DFT results

Ga2AlN3 (P63mc) by PBEsol -> calculated bandgap energy 2.5 eV [expt.: Ga2AlN3 (alloy, P63mc): band gap 4.09 eV (film, photoluminescence peak)]
AlB5N6 (P-62m), -4.5% uniaxial strain along [1-100], other dimensions held by PBE+D3(BJ) -> calculated bandgap energy 3.8 eV
moissanite-6H (silicon carbide) by HSE06 -> calculated bandgap energy 3.0 eV [expt.: band gap 3.03 eV (6H, 0 K, indirect)]
hafnium disulfide, two-dimensional (2D) nanosheet by HSE06 -> calculated bandgap energy 2.0 eV
ordered Ge0.5Si0.5O2 (Cmmm), +0.5% biaxial strain in the (100) plane by HSE06@PBE -> calculated bandgap energy 4.5 eV
CsTlCl3 (Fm-3m), +2% uniaxial strain along [110], other dimensions held by LDA -> calculated bandgap energy 0.9 eV [expt.: unstrained CsTlCl3 (perovskite): optical gap 2.5 eV (approximate)]
ordered Na0.5Li0.5Cl0.5I0.5 (R3m) by HSE06@PBE -> calculated bandgap energy 4.2 eV
TaReSe4, two-dimensional (2D) nanosheet by PBEsol -> calculated bandgap energy 1.2 eV
rock-salt BaS (Fm-3m), +1% uniaxial strain along [110] by PBE -> calculated bandgap energy 2.2 eV [expt.: unstrained BaS (Fm-3m): band gap 4.0 eV]
AuSbSSe (Amm2), at 2 GPa by SCAN -> calculated bandgap energy 0.0 eV
zinc-blende CdS (F-43m) by GW (G₀W₀@PBE) -> calculated bandgap energy 2.1 eV [expt.: band gap 2.41 eV (cubic)]
ordered In0.75Al0.25P0.75As0.25 (P3m1), -0.75% uniaxial strain along [0001] by HSE06 -> calculated bandgap energy 1.5 eV
beta-quartz silica, +1.6% biaxial strain in the (0001) plane by PBE -> calculated bandgap energy 5.8 eV [expt.: unstrained SiO2 (amorphous, fused silica): band gap 9.0 eV (298 K)]
germanium selenide, two-dimensional (2D) nanosheet, +6% uniaxial strain along a shortest lattice vector by GLLB-SC (remark: doubtful: the k-points may have missed a band edge, or a crossing of bands) -> calculated bandgap energy 1.1 eV
chalcopyrite zinc tin antimonide by HSEsol -> calculated bandgap energy 0.4 eV [expt.: band gap 0.4 eV (chalcopyrite)]
MoSeTe (P-3m1), +1.5% biaxial strain in the (0001) plane, other dimensions held by optB88-vdW -> calculated bandgap energy 0.4 eV
Sn2GeTe3 (P-3m1), +0.8% uniaxial strain along [1-100] by HSE06@PBE -> calculated bandgap energy 0.3 eV
alpha-beryllium chloride (Ibam), -1% biaxial strain in the (100) plane by rVV10 -> calculated bandgap energy 6.2 eV
ordered MoS0.5Se1.5, two-dimensional (2D) nanosheet, +0.8% uniaxial strain along a shortest lattice vector by HSE06@PBE -> calculated bandgap energy 2.1 eV
TaSbO5 (Amm2) by PBE0@PBE -> calculated bandgap energy 3.4 eV
Ru2PtNi (P2/m) by PBEsol -> calculated bandgap energy 0.0 eV
ordered Zr0.5Ti0.5Si2 (Amm2), +1% uniaxial strain along [010], other dimensions held by PBE -> calculated bandgap energy 0.0 eV
Sn3SiC4 (P-43m), +1.6% biaxial strain in the (001) plane by PBE+D3 -> calculated bandgap energy 1.7 eV
Hf3Sn3N8 (P-6), on the lattice of Ge3Sn3N8 by HSE06 (remark: doubtful: a control may not isolate what it is meant to, or may not be quite as described) -> calculated bandgap energy 2.4 eV
rock-salt CaTe (Fm-3m) by HSE06 -> calculated bandgap energy 2.4 eV [expt.: optical gap 4.1 eV]
magnesium metasilicate (R3c) by RPBE -> calculated bandgap energy 4.7 eV [expt.: MgSiO3 (enstatite, Pbca): band gap 8.8 eV (300 K, normal-incidence specular reflectance)]
Be3La2Sb4 (P-6m2) by HSEsol -> calculated bandgap energy 0.0 eV
ordered PdNiGe0.75Si1.25 (Pm) by RPBE -> calculated bandgap energy 0.0 eV
ordered CuIn0.5Ga0.5O2 (P-3m1), -2% biaxial strain in the (10-10) plane by PBEsol+U+D3 -> calculated bandgap energy 0.5 eV
ordered W0.5Mo0.5SSe (P-6m2), at 4 GPa by GW (G₀W₀@LDA) (remark: doubtful) -> calculated bandgap energy 0.9 eV [expt.: W0.5Mo0.5SSe (alloy, P63/mmc): optical gap 1.74 eV (nanostructure, UV-Vis absorbance)]
Ag3Cu2In (P-6m2), +3% biaxial strain in the (0001) plane, other dimensions held by PBE -> calculated bandgap energy 0.0 eV
W4N3 (I4/mmm), at 2 GPa by r2SCAN -> calculated bandgap energy 0.0 eV